LDA run on trigonal LaLuO3 (space group #156), -0.8% biaxial strain in the (0001) plane finished: volume = 13.8 Å³/atom
PBEsol run on cubic MnFeNi6 (space group #225), -2.25% biaxial strain in the (001) plane finished: volume = 10.5 Å³/atom
Stillinger-Weber (force field) run on Hg4TeSSe2 (space group Pm) finished: volume = 28.6 Å³/atom
PBEsol run on hexagonal MnGa2SiO6 (space group #187), at 9 GPa finished: volume = 9.9 Å³/atom
PBEsol run on orthorhombic CdCO (space group #24) finished: volume = 17.3 Å³/atom
LAK run on tetragonal CuO (space group #131), -1.2% uniaxial strain along [001] finished: volume = 11.2 Å³/atom [experiment: unstrained CuO (C2/c): volume = 10.13 Å³/atom (diffraction)]
rigid-ion Morse (force field) run on monoclinic ZrTi3O8 (space group #3), +1.6% uniaxial strain along [001] finished: volume = 11.0 Å³/atom
PBE run on hexagonal SrPbP (space group #187), at 2 GPa finished: volume = 28.5 Å³/atom
PBE run on orthorhombic TbRh4Co (space group #63) finished: volume = 16.1 Å³/atom
r2SCAN run on BaMgGe (space group F-43m) finished: volume = 33.1 Å³/atom [experiment: BaMgGe (P4/nmm): volume = 28.42 Å³/atom (diffraction)]
MACE-MPA-0 (machine-learned potential) run on GeSn5N8 (space group Pm), +2% biaxial strain in the (001) plane finished: volume = 16.6 Å³/atom
PET-OMat-S (machine-learned potential) run on monoclinic Ti2PtNiSi4 (space group #6), +1% biaxial strain in the (001) plane finished: volume = 15.0 Å³/atom